At the r²SCAN level, YCoRu2C [P4/mmm] shows a formation energy of -0.17 eV/atom.
At the r2SCAN+rVV10 level, monoclinic C₂₀H₁₂Cl₄N₂ [P2₁/c] shows a formation energy of 0.02 eV/atom.
According to r2SCAN+rVV10, orthorhombic Cs₂LiCaBr₅ [Cmc2₁] has a formation energy of -2.07 eV/atom.
At the r²SCAN level, hexagonal La₅Ag₃ [P6₃/mcm] shows a formation energy of -0.16 eV/atom.
According to r2SCAN+rVV10, hexagonal SrBi₂O(BO₃)₂ [P6₃/m] has a formation energy of -2.30 eV/atom.
At the r2SCAN+rVV10 level, trigonal BaYb₂Sb₂ [P3̄m1] shows a formation energy of -1.19 eV/atom.
At the r2SCAN+U level, monoclinic Rb₃AgNi₂F₉ [C2/m] shows a formation energy of -2.45 eV/atom.
According to r²SCAN, tetragonal Lu₂MnO₂Se₂ [P4̄m2] has a formation energy of -2.62 eV/atom.
At the r²SCAN level, trigonal NaGdHgF₆ [P3] shows a formation energy of -3.18 eV/atom.
At the r2SCAN+U level, trigonal Rb₂CeCrO₄ [P3̄m1] shows a formation energy of -2.31 eV/atom.
According to r²SCAN, tetragonal Pu₅Pb₃ [I4/mcm] has a formation energy of -0.45 eV/atom.
According to r²SCAN, monoclinic YFe₁₁Si [C2/m] has a formation energy of -0.07 eV/atom.
According to r²SCAN, orthorhombic Mg₂NiPdGa₄ [Amm2] has a formation energy of -0.41 eV/atom.
According to r2SCAN+rVV10, monoclinic Rb₂SnTeS₂ [C2/m] has a formation energy of -1.02 eV/atom.
According to r²SCAN, tetragonal LaRhAuSi₂ [I4̄m2] has a formation energy of -0.82 eV/atom.
At the r²SCAN level, Hf2Ni3Al [P63/mmc] shows a formation energy of -0.54 eV/atom.
At the r2SCAN+rVV10 level, NaY2PaS6 [R3] shows a formation energy of -2.04 eV/atom.
According to r²SCAN, orthorhombic Hf₆Fe₅Ir [Cmmm] has a formation energy of -0.31 eV/atom.
At the r2SCAN+rVV10 level, trigonal KNaPaBr₆ [P3̄1c] shows a formation energy of -1.79 eV/atom.
According to r²SCAN, triclinic Mn₃Co [P1̄] has a formation energy of -0.07 eV/atom.
According to r2SCAN+rVV10, cubic KNaTlSb [F4̄3m] has a formation energy of -0.37 eV/atom.
According to r²SCAN, rhombohedral Na₃HgF₆ [R3] has a formation energy of -2.28 eV/atom.
According to r²SCAN, triclinic Mg₂Ga₃Al₂ [P1̄] has a formation energy of 0.03 eV/atom.
At the r²SCAN level, YNi5 [P6/mmm] shows a formation energy of -0.29 eV/atom. In the lab, YNi5 (P6/mmm) shows a formation enthalpy of -204.6 kJ/mol (298 K, experimental value quoted from Pasturel et al.).
According to r2SCAN+U, monoclinic Na₃GaCr₂O₆ [C2/m] has a formation energy of -2.22 eV/atom.
According to r2SCAN+rVV10, triclinic KAg₂NpBr₈ [P1̄] has a formation energy of -1.14 eV/atom.
According to r2SCAN+U, monoclinic Ca₂LuWO₆ [C2/m] has a formation energy of -3.14 eV/atom.
At the r2SCAN+U level, monazite-type cerium(III) arsenate shows a formation energy of -2.68 eV/atom.
At the r2SCAN+rVV10 level, monoclinic Ba₂Sn₂Bi₂As [C2/m] shows a formation energy of -0.66 eV/atom.
According to r²SCAN, tetragonal Y₂MnNi₃As₄ [P4̄m2] has a formation energy of -0.82 eV/atom.
According to r²SCAN, monoclinic Pd₈Cu₂Ge [C2/m] has a formation energy of -0.18 eV/atom.
At the r²SCAN level, cubic TiWMoCr [F4̄3m] shows a formation energy of 0.01 eV/atom.